DFT results

When KVN₂ (Cmce) is calculated with DFT-r2SCAN, the atomic volume is 17.1 Å³ per atom. We ran DFT-PBE on Pb₅O₂F₆ (Cm) and found that its density is 6.30 g/cc, its decomposition energy ΔEd (compound minus competing phases) is 54 meV/atom and its cohesive energy per atom is 4.08 eV per atom. We ran DFT-r2SCAN on EuMgAsF (P4/nmm) (remark: the magnetic order is undecided) and found that its magnetization M is 1.75 Bohr magnetons per atom. We ran r2SCAN+U on HgVF₆ (P-1) and found that its formation enthalpy is -2.49 eV per atom. When Lu₂I₂Br (C2/m) is calculated with r2SCAN+D4, the formation enthalpy is -1.32 eV per atom. We ran DFT-HSE06 on NaSi₂N₃ (Cmc2₁) and found that its atomic volume is 10.5 Å³ per atom. Experimentally, it has a volume of 10.59 Å³/atom (293 K, diffraction). We ran DFT-r2SCAN on MgZn₃Te₄ (P-43m) and found that its formation enthalpy is -0.68 eV per atom. When KZnBi₂ (I4/mmm) is calculated with r2SCAN+rVV10, the computed bandgap is 0.00 eV.